We ran GLLB-SC on SnHfSiO6 (#3) ((001) in-plane biaxial strain of +2%) and found that its theoretical direct band gap is 6.388 eV. We ran PBE0@PBE on wurtzite BP and found that its theoretical direct band gap is 4.268 eV. Experimentally, BP (F-43m) has a smallest direct gap of 4.25 eV (film, photo- and electroreflectance). We ran B3LYP on wurtzite GaN (#186) and found that its theoretical direct band gap is 3.454 eV. As measured, it has a band gap of 3.4 eV (bulk). When HfTi3O8 (#10) is calculated with DFT (PBEsol), the theoretical direct band gap is 1.998 eV. When NbVO5 (#8) (at 4 GPa) is calculated with DFT (PBE), the theoretical direct band gap is 1.966 eV. We ran HSE06 hybrid DFT on NaBiZr2O6 (P4mm) and found that its theoretical direct band gap is 4.145 eV. When Sc3Zr2N3O4 (#71) is calculated with DFT-LDA, the theoretical direct band gap is 0.231 eV. When tetragonal CaTiO3 (I4/mcm) (-3% uniaxial strain along [110]) is calculated with GLLB-SC, the theoretical direct band gap is 4.415 eV. When unstrained CaTiO3 (orthorhombic perovskite, Pnma) is measured, the smallest direct gap is 3.5 eV (Gamma-Gamma, approximate). When 6H-SiC ((0001) in-plane biaxial strain of +3%) is calculated with GFN1-xTB (tight binding), the theoretical direct band gap is 2.947 eV. Experiment gives unstrained SiC (cubic, F-43m) a smallest direct gap of 6.0 eV (300 K). When CdHgZnS3 (#156) is calculated with GW (G0W0@PBE), the theoretical direct band gap is 1.158 eV. When Pb8S7Se (#10) is calculated with HSE06 hybrid DFT, the theoretical direct band gap is 0.889 eV. We ran HSEsol on ScGaN2 (#166) (fixed ScAlN2 cell) and found that its theoretical direct band gap is 2.283 eV. We ran mBJ on Cs2RbGaF6 (#225) and found that its theoretical direct band gap is 8.869 eV. When InGa2P3 (#156) (-3% strain along [0001], no Poisson relaxation) is calculated with GW (G0W0@PBE), the theoretical direct band gap is 1.782 eV. When GeSi3 (#115) is calculated with PBE0, the theoretical direct band gap is 2.156 eV. We ran HSEsol on Tl2MgZnH6 (#225) (remark: doubtful: the step to a band edge, which was taken from another method's bands, may not hold here) and found that its theoretical direct band gap is 1.606 eV. We ran DFT (PBE) on SrI2 (#225) ((001) in-plane biaxial strain of +1.5%) and found that its theoretical direct band gap is 3.109 eV. When GaY2BN4 (#8) is calculated with revPBE, the theoretical direct band gap is 0.642 eV. When HfZr3O8 (#123) (at 5 GPa) is calculated with DFT (PBEsol), the theoretical direct band gap is 3.404 eV. When Ga2O3 (R-3c) (on the lattice of Al2O3) is calculated with HSE06 hybrid DFT, the theoretical direct band gap is 6.061 eV. As measured, unstrained Ga2O3 (α (corundum), R-3c) has a smallest direct gap of 5.3 eV. When SnGeO2 (P4/nmm) (+1.5% biaxial strain in the (001) plane, other dimensions held) is calculated with LDA (VWN), the theoretical direct band gap is 1.845 eV. We ran DFT (PBEsol) on GaSc5N6 (#187) (+3% [0001] uniaxial strain) and found that its theoretical direct band gap is 1.270 eV. We ran DFT-LDA on Pb2ZrSnO6 (Cm) and found that its theoretical direct band gap is 2.393 eV. When GaBN2 (#25) is calculated with PBE0@PBE, the theoretical direct band gap is 4.109 eV. We ran r2SCAN+rVV10 on monoclinic HfO2 (P21/c) and found that its theoretical direct band gap is 4.626 eV. In the lab, it shows a smallest direct gap of 5.61 eV (monoclinic, powder, 300 K, diffuse reflectance). When beta-LiGaO2 is calculated with HSE06@PBE, the theoretical direct band gap is 5.276 eV. In experiments on it, the band gap is 5.6 eV (orthorhombic). We ran PBE+D2 on 3R-MoS2 ((0001) in-plane biaxial strain of -3%) and found that its theoretical direct band gap is 2.061 eV. We ran DFT (PBE) on PbHfO2S (P4/mmm) (at 15 GPa) and found that its theoretical direct band gap is 1.349 eV. When PbCl2 (Fm-3m) (+3% uniaxial strain along [110], other dimensions held) is calculated with HSE06 hybrid DFT, the theoretical direct band gap is 5.020 eV. Experiment gives unstrained PbCl2 (orthorhombic, Pnma) a band gap of 4.88 eV (298 K). When cadmoselite (CdSe) is calculated with GW (G0W0@PBE), the theoretical direct band gap is 1.336 eV. Experimentally, it has a band gap of 1.8 eV (295 K). When GeC7 (P-43m) (+1% biaxial strain in the (001) plane, other dimensions held) is calculated with DFT (PBE), the theoretical direct band gap is 2.266 eV. We ran DFT (PBEsol) on Al4Te2SeS (#156) ((0001) in-plane biaxial strain of -0.8%) and found that its theoretical direct band gap is 1.156 eV.